Simulation summary

Formula  Symmetry  Case  Functional  Remark  Computed optical gap [eV]  expt.
In1 P2 Se6 Tl1  P1̄  on the r2SCAN+rVV10 structure  r2SCAN+rVV10 with independent particles and HSE06's gap, where absorption reaches 1 per μm  by direct transitions alone, 0.27 eV above the indirect gap  2.45  -
Hg3 S4 Tl2  C2/c  on the r2SCAN+rVV10 structure  G0W0 and the Wannier-Mott model, for the lowest exciton, which may be dark or indirect  estimated for the indirect exciton, with the direct one at 2.49 eV, and with the binding by the Wannier–Mott model  2.41  optical gap = 2.05 eV (at an unstated temperature)
Bi1 Cd1 Cl1 O2  P2₁/m  on the r2SCAN+rVV10 structure  r2SCAN+rVV10 with independent particles and HSE06's gap, where absorption reaches 1 per μm  by direct transitions alone, 0.18 eV above the indirect gap  4.35  -
tetragonal TlInTe₂  -  on the r2SCAN+rVV10 structure  G0W0 and the Wannier-Mott model, for the lowest exciton, which may be dark or indirect  estimated for the indirect exciton, with the direct one at 1.38 eV, and with the binding by the Wannier–Mott model  1.17  band gap = 0.86 eV (indirect)
chalcopyrite CdGeAs₂  I4̄2d  on the r2SCAN+rVV10 structure  r2SCAN+rVV10 with independent particles and HSE06's gap, where absorption reaches 1 per μm  -  0.76  band gap = 0.53 eV (0 K)
Cs2 Mg1 Se8 Sn3  P2₁2₁2₁  on the r2SCAN+rVV10 structure  G0W0 and the Wannier-Mott model, for the lowest exciton, which may be dark or indirect  with the binding by the Wannier–Mott model  2.58  band gap = 1.92 eV (orthorhombic)
olivine-type Mg₂GeSe₄  -  on the r2SCAN structure  r2SCAN with independent particles and HSE06's gap, where absorption reaches 1 per μm  by direct transitions alone, 0.41 eV above the indirect gap  2.84  band gap = 2.02 eV (orthorhombic, single crystal)
chalcopyrite CuGaTe₂  -  on the r2SCAN+rVV10 structure  r2SCAN+rVV10 with independent particles and HSE06's gap, where absorption reaches 1 per μm  -  1.45  band gap = 1.24 eV (at about 300 K)
B2 TlCl  -  on the r2SCAN+rVV10 structure  r2SCAN+rVV10 with independent particles and HSE06's gap, where absorption reaches 1 per μm  -  2.75  band gap = 3.2 eV (single crystal, luminescence excitation spectra)
LiGaO2  Pna21  on the r2SCAN structure  r2SCAN with independent particles and HSE06's gap, where absorption reaches 1 per μm  -  5.13  band gap = 5.6 eV (orthorhombic)
Sr2CdGe2OS6  P-421m  on the r2SCAN structure  r2SCAN with independent particles and HSE06's gap, where absorption reaches 1 per μm  by direct transitions alone, 0.18 eV above the indirect gap  3.76  band gap = 3.62 eV (optical)
wurtzite GaN  -  on the r2SCAN structure  G0W0 and the Wannier-Mott model, for the lowest exciton, which may be dark or indirect  with the binding by the Wannier–Mott model  3.44  band gap = 3.5 eV (wurtzite)
Ca1 Nb2 O6  Pbcn  on the r2SCAN structure  r2SCAN with independent particles and G0W0's gap, where absorption reaches 1 per μm  by direct transitions alone, 0.12 eV above the indirect gap  5.91  -
cubic BaSnO₃  -  on the r2SCAN structure  r2SCAN with independent particles and HSE06's gap, where absorption reaches 1 per μm  by direct transitions alone, 0.46 eV above the indirect gap  2.97  band gap = 3.1 eV (perovskite)
berndtite (SnS₂)  P3̄m1  on the r2SCAN+rVV10 structure  G0W0 and the Bethe-Salpeter equation, for the lowest exciton, which may be dark or indirect  estimated for the indirect exciton, with the direct one at 2.69 eV  2.30  band gap = 2.22 eV (single crystal, n-type, grown by chlorine vapor transport)
wolframite-type InTaO₄  -  on the r2SCAN structure  r2SCAN with independent particles and HSE06's gap, where absorption reaches 1 per μm  by direct transitions alone, 0.21 eV above the indirect gap  5.53  -